DFT results

HSE06 gives PbSi4C5 in R3m, no. 160 (-3.6% biaxial strain in the (0001) plane) (remark: doubtful: the step to a band edge, which was taken from another method's bands, may not hold here) a calculated min. direct gap of 1.035 eV. r2SCAN gives ZrSn2GeSi2N8 in Pm, no. 6 (-3% uniaxial strain along [001]) a calculated min. direct gap of 1.815 eV. AM05 gives Li7Sn2 in Cmmm, no. 65 a density of states N(E) averaged over approximately EF ± 0.4 eV of 0.170 states/eV per atom. AM05 gives Cu2ZnSnO4 in P-3m1, no. 164 (+2.25% biaxial strain in the (0001) plane, other dimensions held) a density of states N(E) averaged over approximately EF ± 0.2 eV of 0.612 states/eV per atom and a highest spin moment of any atom of 0.000 μB. PBE predicts that alpha-quartz SiO2 has a heat of formation of -2.77 eV per atom. As measured, it has a formation enthalpy of -910.7 kJ/mol (alpha quartz, single crystal, 298.15 K). PBE predicts that NaLiMn2O4 in Pmm2 has a highest spin moment of any atom of 3.609 μB. LDA predicts that VMn2Al in P4/mmm (remark: doubtful: the average over energy may be far from the value at the Fermi level itself, and can even change the other way) has a spin polarization around the Fermi energy of -62.67 %. PBE gives Ti2Cr2AlN3 in P63mc (-3% biaxial strain in the (0001) plane) a V/N of 10.4 Å^3/atom. r2SCAN gives K2ZrMoO6 in P4/mmm, no. 123 (at 2 GPa) an a of 4.025 angstrom, a unit cell dimension c of 8.104 angstrom, a mass per unit volume of 4.569 g/cm3, a mean distance to the closest neighbouring atom of 2.129 angstrom, a min. O–1NN distance of 1.848 angstrom and a distance from oxygen to the furthest atom in its first coordination sphere of 2.013 angstrom. mBJ gives SnGeO4 in Pmn21, no. 31 an effective mass of electrons of 0.27 mₑ. PET-OMAD-S (machine-learned potential) predicts that Ga13Ge2 in R-3m, no. 166 has a modulus of rigidity (Hill average) of 18.29 GPa, a polycrystalline Young's modulus (Hill) of 48.02 GPa, a second-order elastic constant C11 of 87.97 GPa, a second-order elastic constant C12 of 44.85 GPa, a second-order elastic constant C13 of 21.78 GPa and a second-order elastic constant C33 of 53.47 GPa. PBE gives WGa3 in I4/mmm, no. 139 a V/N of 15.6 Å^3/atom. PBEsol predicts that SrRu2SnO6 in Fm-3m, no. 225 has a V/N of 12.0 Å^3/atom. PBEsol predicts that a sheet of Mo2Te3S has a softest optical mode frequency at q = 0 (negative if unstable) of 87.99 1/cm. PET-OMat-S (machine-learned potential) predicts that B2 TiCu in Pm-3m has a modulus of rigidity (Hill average) of 36.82 GPa, a polycrystalline Young's modulus (Hill) of 100.4 GPa, a second-order elastic constant C11 of 143.7 GPa, a second-order elastic constant C12 of 113.0 GPa and a second-order elastic constant C44 of 65.20 GPa. When TiCu (amorphous) is measured, the Young's modulus is 98.1 GPa. PBE predicts that Pt2SiGe in Pmc21, no. 26 (+1.5% uniaxial strain along [100]) has a density of states N(E) averaged over approximately EF ± 0.2 eV of 0.245 states/eV per atom, a ΔE vs. the undeformed cell of 1.298 meV per atom and an applied uniaxial stress (σ > 0 for tension) of 1.884 GPa. PBE+D3(BJ) gives AlBAs2 in P-6m2, no. 187 (remark: without LO-TO splitting) a highest optical phonon frequency at Γ of 568 1/cm. rev-vdW-DF2 gives TaReSe4 in P2/m, no. 10 a density of states N(E) averaged over approximately EF ± 0.2 eV of 0.332 states/eV per atom. PBE predicts that BiFeO3 in R3c, no. 161 (spins ferromagnetic) has a density of states N(E) averaged over approximately EF ± 0.2 eV of 0.609 states/eV per atom, a spin polarization around the Fermi energy of -58.92 % and a highest spin moment of any atom of 2.851 μB. Experimentally, BiFeO3 (R3c) has an ordered moment of 3.9 μB (for Fe, give or take 0.2, including the spin that spreads onto neighbouring oxygen, at 5 K, by inelastic neutron scattering, on a single crystal). PBE gives Pb2Hg2S3Se in P3m1, no. 156 (at 1.5 GPa) a calculated bandgap energy of 0.39 eV. LDA gives Be2Zn3SeTe4 in Imm2, no. 44 a V/N of 23.8 Å^3/atom. LDA predicts that InGaPAs in R3m, no. 160 (-0.75% biaxial strain in the (0001) plane) has a V/N of 23.2 Å^3/atom. GFN1-xTB (tight binding) predicts that NbMoS3Se in P3m1, no. 156 (+1% uniaxial strain along [1-100], other dimensions held) has a density of states N(E) averaged over approximately EF ± 0.2 eV of 0.792 states/eV per atom, a ΔE vs. the undeformed cell of 0.759 meV per atom and an applied uniaxial stress (σ > 0 for tension) of 1.239 GPa. MACE-MPA-0 (machine-learned potential) predicts that Sr2TiVO6 in P4/mmm, no. 123 has a V/N of 12.2 Å^3/atom. PET-OMAD-S (machine-learned potential) gives InCuAl2O4 in P-6m2, no. 187 (remark: without LO-TO splitting) a highest optical phonon frequency at Γ of 767 1/cm. r2SCAN gives GeSi5 in Pmma (-2.4% uniaxial strain along [010], other dimensions held) a directional harmonic mean hole mass ⟨1/mh*⟩⁻¹ of 0.206 mₑ, a ΔE vs. the undeformed cell of 7.436 meV per atom and an applied uniaxial stress (σ > 0 for tension) of -4.891 GPa. LDA predicts that CuMnSb in I-4m2, no. 119 (+2% uniaxial strain along [110]) has a density of states N(E) averaged over approximately EF ± 0.4 eV of 0.321 states/eV per atom and a highest spin moment of any atom of 4.334 μB. Experiment gives unstrained CuMnSb (cubic half-Heusler, F-43m) an ordered moment of 3.9 μB (for Mn). Stillinger-Weber (force field) predicts that CdHgSeTe in R3m (+3% biaxial strain in the (0001) plane) has a V/N of 31.8 Å^3/atom. LDA gives KLaTiO4 in P4/nmm, no. 129 (remark: doubtful: it includes the strain energy of another functional's geometry) a heat of formation of -3.32 eV per atom. PET-OMat-S (machine-learned potential) predicts that CuCdZn2O4 in P3m1 has a compression modulus of 114 GPa. LDA predicts that Pb5S2Se3 in R-3m, no. 166 (remark: doubtful: the gap is so narrow that the bands may be inverted) has an effective mass of electrons of 0.10 mₑ. r2SCAN+D3(BJ) gives Zr3Se2S4 in P-1 (+1% biaxial strain in the (001) plane) (remark: doubtful) an effective mass of electrons of 0.66 mₑ.